Computed values

According to PBEsol+DMFT, PdAgO₂ (Pmmm) (biaxially strained by -2% in the (001) plane) has a theoretical electronic band gap of 0.0 eV.
According to MS2, niobium(II) oxide (Pm-3m) ([111] axis strained uniaxially by +1%) has a theoretical electronic band gap of 0.0 eV. As measured, unstrained NbO (Pm-3m) has a band gap of 0 eV (a metal, no gap).